DFT results

PBE predicts that a sheet of NiO (-1% biaxial strain in its plane) (remark: doubtful; without LO-TO splitting) has a highest phonon wavenumber at q = 0 (without LO–TO splitting) of 498 cm⁻¹.
PBE gives SnPb6Te7 [R-3, rhombohedral] (remark: without LO-TO splitting) a highest phonon wavenumber at q = 0 (without LO–TO splitting) of 96 cm⁻¹.
MACE-MPA-0 (machine-learned potential) gives CuCoFe2 [Pmmm, orthorhombic] (remark: without LO-TO splitting) a highest phonon wavenumber at q = 0 (without LO–TO splitting) of 231 cm⁻¹.
SevenNet-l3i5 (machine-learned potential) gives a 2D slab of AlLiCl4 (remark: without LO-TO splitting) a highest phonon wavenumber at q = 0 (without LO–TO splitting) of 449 cm⁻¹.
PBE gives Au2GeO2 [C2/c, monoclinic] (remark: without LO-TO splitting) a highest phonon wavenumber at q = 0 (without LO–TO splitting) of 499 cm⁻¹.
PBE+D3(BJ) predicts that In2Zn3S6 [P3m1, trigonal] (biaxially strained by +3.6% in the (0001) plane) (remark: without LO-TO splitting) has a highest phonon wavenumber at q = 0 (without LO–TO splitting) of 372 cm⁻¹.
GFN1-xTB (tight binding) gives ordered Si0.5Ge0.5 [P-3m1, trigonal] (remark: without LO-TO splitting) a highest phonon wavenumber at q = 0 (without LO–TO splitting) of 439 cm⁻¹. In experiments on Si0.5Ge0.5 (diamond-type random alloy, Fd-3m), the highest zone-centre phonon is 490 cm⁻¹ (film, 300 K, Raman scattering).
PET-MAD-S 1.6 (machine-learned potential) predicts that epsilon-FeSi-type NiSi (remark: without LO-TO splitting) has a highest phonon wavenumber at q = 0 (without LO–TO splitting) of 384 cm⁻¹. Experimentally, NiSi (Pnma) has a highest zone-centre phonon of 398 cm⁻¹ (film, Raman scattering at room temperature).
LDA predicts that ordered Hg0.5Mg0.5Se0.5Te0.5 [R3m, rhombohedral] (remark: doubtful; without LO-TO splitting) has a highest phonon wavenumber at q = 0 (without LO–TO splitting) of 249 cm⁻¹.
PET-OMat-S (machine-learned potential) gives TiSiO4 [Cmmm, orthorhombic] (biaxially strained by +1% in the (001) plane) (remark: without LO-TO splitting) a highest phonon wavenumber at q = 0 (without LO–TO splitting) of 812 cm⁻¹.
PET-OMat-S (machine-learned potential) gives CuAu-I ordered GaInAs2 [P-4m2] (+0.5% biaxial strain in the (001) plane) (remark: without LO-TO splitting) a highest phonon wavenumber at q = 0 (without LO–TO splitting) of 226 cm⁻¹.
MACE-MPA-0 (machine-learned potential) predicts that Nb2MgO6 [Cmmm, orthorhombic] (remark: without LO-TO splitting) has a highest phonon wavenumber at q = 0 (without LO–TO splitting) of 830 cm⁻¹. Experimentally, Nb2MgO6 (Pbcn) has a highest zone-centre phonon of 906.8 cm⁻¹ (powder, doped, Raman).
r2SCAN predicts that Rh3Si2 [P-3m1, trigonal] (biaxially strained by +2% in the (0001) plane) (remark: without LO-TO splitting) has a highest phonon wavenumber at q = 0 (without LO–TO splitting) of 332 cm⁻¹.
MACE-MPA-0 (machine-learned potential) predicts that CuAu-type Ga0.5In0.5P (remark: without LO-TO splitting) has a highest phonon wavenumber at q = 0 (without LO–TO splitting) of 326 cm⁻¹. Experiment gives Ga0.5In0.5P (alloy, F-43m) a highest zone-centre phonon of 372 cm⁻¹ (infrared transmission).
LDA predicts that Cu3F2Br4 [I4/mmm, tetragonal] (remark: doubtful; without LO-TO splitting) has a highest phonon wavenumber at q = 0 (without LO–TO splitting) of 578 cm⁻¹.
PBEsol gives wurtzite AlSb (remark: without LO-TO splitting) a highest phonon wavenumber at q = 0 (without LO–TO splitting) of 319 cm⁻¹. Experimentally, AlSb (F-43m) has a highest zone-centre phonon of 319 cm⁻¹ (infrared reststrahlen reflectivity).
PBEsol predicts that a 2D slab of PtTe2 (in-plane strain: +4%, biaxial) (remark: without LO-TO splitting) has a highest phonon wavenumber at q = 0 (without LO–TO splitting) of 172 cm⁻¹.
PBE predicts that Al4P2NSb [Pmm2, orthorhombic] (remark: without LO-TO splitting) has a highest phonon wavenumber at q = 0 (without LO–TO splitting) of 615 cm⁻¹.
GFN1-xTB (tight binding) gives wurtzite GaN [P63mc] (at 10 GPa) (remark: without LO-TO splitting) a highest phonon wavenumber at q = 0 (without LO–TO splitting) of 525 cm⁻¹. Experiment gives GaN (P63mc) at ambient pressure a highest zone-centre phonon of 692 cm⁻¹ (300 K, inelastic x-ray scattering).
PBE predicts that ordered KTa0.5Nb0.5O3 [P4/mmm, tetragonal] (ε_[001] = +1.2%, uniaxial) (remark: without LO-TO splitting) has a highest phonon wavenumber at q = 0 (without LO–TO splitting) of 741 cm⁻¹.
PBE gives gamma-Si3N4 (remark: without LO-TO splitting) a highest phonon wavenumber at q = 0 (without LO–TO splitting) of 936 cm⁻¹. Experimentally, Si3N4 (P63/m) has a highest zone-centre phonon of 1047 cm⁻¹ (Raman).
LDA predicts that Zr2CaPbO6 [P4/mmm, tetragonal] (remark: without LO-TO splitting) has a highest phonon wavenumber at q = 0 (without LO–TO splitting) of 812 cm⁻¹.
PET-OMat-S (machine-learned potential) gives NbPO5 [P4/nmm] (-3% biaxial strain in the (001) plane) (remark: without LO-TO splitting) a highest phonon wavenumber at q = 0 (without LO–TO splitting) of 1193 cm⁻¹.
PBE predicts that Zr2Au [I4/mmm, tetragonal] (same cell size and shape as CuZr2) (remark: without LO-TO splitting) has a highest phonon wavenumber at q = 0 (without LO–TO splitting) of 235 cm⁻¹.
PBEsol predicts that CuAgCl2 [P3m1, trigonal] (same cell size and shape as AgCuBr2) (remark: without LO-TO splitting) has a highest phonon wavenumber at q = 0 (without LO–TO splitting) of 203 cm⁻¹.
PET-OMat-S (machine-learned potential) gives BiAl2Ni4Sb [Pm, monoclinic] (remark: without LO-TO splitting) a highest phonon wavenumber at q = 0 (without LO–TO splitting) of 315 cm⁻¹.
PBE predicts that Zr4Co4Sb3As [P-43m] (remark: without LO-TO splitting) has a highest phonon wavenumber at q = 0 (without LO–TO splitting) of 256 cm⁻¹.
PBE predicts that antifluorite Rb2Te [Fm-3m, cubic] (remark: without LO-TO splitting) has a highest phonon wavenumber at q = 0 (without LO–TO splitting) of 77 cm⁻¹.
PET-OMat-S (machine-learned potential) gives ordered PbTe0.5S0.5 [R-3m, rhombohedral] (biaxially strained by +1.5% in the (0001) plane) (remark: without LO-TO splitting) a highest phonon wavenumber at q = 0 (without LO–TO splitting) of 147 cm⁻¹.
PBEsol predicts that HfZrO4 [P-4m2] (+1% biaxial strain in the (001) plane) (remark: without LO-TO splitting) has a highest phonon wavenumber at q = 0 (without LO–TO splitting) of 646 cm⁻¹.
PBEsol predicts that anatase TiO2 [I41/amd, tetragonal] (biaxially strained by -2% in the (001) plane) (remark: without LO-TO splitting) has a highest phonon wavenumber at q = 0 (without LO–TO splitting) of 668 cm⁻¹. Measurements on unstrained TiO2 (anatase, I41/amd) find a highest zone-centre phonon of 639 cm⁻¹ (powder, Raman).
LDA gives delafossite CuAlO2 [R-3m] (remark: without LO-TO splitting) a highest phonon wavenumber at q = 0 (without LO–TO splitting) of 779 cm⁻¹. Measurements on it find a highest zone-centre phonon of 773 cm⁻¹ (delafossite 3R, powder, 300 K, Raman spectroscopy).